Simulation summary

| crystal | space group | system | method | remark | volume [Å³ per atom] | measured |
|---|---|---|---|---|---|---|
| Fe<sub>2</sub>PdPt<sub>6</sub> | C2/m | - | SevenNet-0 (machine-learned potential) | - | 14.8 | - |
| anatase titanium dioxide | - | - | DFT-PBEsol | - | 11.4 | volume = 11.17 Å³/atom (diffraction) |
| Co<sub>3</sub>AgCu<sub>2</sub>Au<sub>2</sub> | R3m | - | SevenNet-0 (machine-learned potential) | - | 14.2 | - |
| UPd2Si2 | I4/mmm | - | DFT-PBEsol | - | 16.4 | volume = 17.67 Å³/atom (diffraction) |
| BiTlF<sub>6</sub> | Fm-3m | -2.4% strain applied along the [001] axis | PET-OMat-S (machine-learned potential) | - | 21.8 | - |
| Ti<sub>4</sub>WCo | Cmmm | - | DFT-PBEsol | - | 14.9 | - |
| CeAs<sub>5</sub> | P2<sub>1</sub>/m | - | DFT-PBEsol | - | 21.5 | - |
| Na<sub>2</sub>Li<sub>2</sub>TiS<sub>2</sub>O<sub>2</sub> | C2/m | P = 4 GPa | DFT-PBEsol | - | 12.8 | - |
| Ti3WN6 | Cmc21 | - | DFT-PBEsol | - | 10.6 | - |
| MgHg<sub>2</sub>Zn<sub>3</sub>S<sub>6</sub> | Cm | - | PET-OMAD-S (machine-learned potential) | - | 21.6 | - |
| MgAu2SnS4 | P-42m | - | DFT (LDA) | - | 22.8 | - |
| HfZrB<sub>4</sub> | P6/mmm | -1% biaxial strain parallel to (10-10) | OFR2 | - | 9.9 | - |
| Pd<sub>2</sub>Cu<sub>13</sub> | P-1 | +1.5% biaxial strain parallel to (001) | PET-OMat-S (machine-learned potential) | - | 12.5 | - |
| Sc<sub>2</sub>Al<sub>3</sub>BN<sub>6</sub> | R3 | +2% biaxial strain parallel to (0001) | DFT (r2SCAN) | - | 10.9 | - |
| Mn<sub>3</sub>Pt | Pm-3m | - | SevenNet-l3i5 (machine-learned potential) | not the ground state | 12.4 | - |
| Hf<sub>3</sub>C<sub>2</sub> | P-3m1 | - | HSEsol+SOC | - | 14.6 | - |